DFT results

| Formula | Space group | System | Method | Remark | Result | experiment |
|---|---|---|---|---|---|---|
| Cu2BaO4 | I4_1/a, #88 | - | MACE-MPA-0 (machine-learned potential) | - | bulk modulus B_0 92 GPa | - |
| wurtzite-derived Zn2PN3 | - | - | HSE06 | - | V/N 10.5 Å³/atom | - |
| RuLaBa2O6 | R-3, #148 | - | HSE06 | - | largest local spin magnetic moment μ_spin 2.196 Bohr magnetons | RuLaBa2O6 (P-1): ordered moment 1.96 μB (powder, for Ru, neutron diffraction) |
| Pb7S5Se2 | R-3m, #166 | - | r2SCAN | - | unit-cell edge length a 4.266 angstrom; unit-cell parameter c 73.13 angstrom; density 7.646 g/cc; average nearest-neighbour interatomic distance 3.010 angstrom; smallest first-neighbour distance of sulfur 2.992 angstrom; maximum first-shell bond length around sulfur 2.997 angstrom | - |
| B5PBi2Sb2 | I-4m2, #119 | - | SCAN+rVV10 | - | formation energy 0.51 eV atom⁻¹ | - |
| Ga2In4Se5S | P3m1, #156 | -2.4% strain applied along the [1-100] axis | HSE06+D3 | doubtful: the cell may not be fully relaxed | unit-cell parameter c 25.24 angstrom; average Poisson strain 0.486 % | - |
| Ni3Mn2Ge | P6_3/mmc, #194 | - | PBEsol | - | C13 109.8 GPa; C33 339.0 GPa; C44 54.72 GPa; largest local spin magnetic moment μ_spin 3.601 Bohr magnetons; Poisson's ratio (Voigt–Reuss–Hill average) 0.300; longitudinal acoustic velocity (polycrystalline average) 5.745 km s⁻¹ | - |
| Al4Zr5 | P6_3/mcm, #193 | - | EAM (force field) | - | V/N 21.6 Å³/atom | - |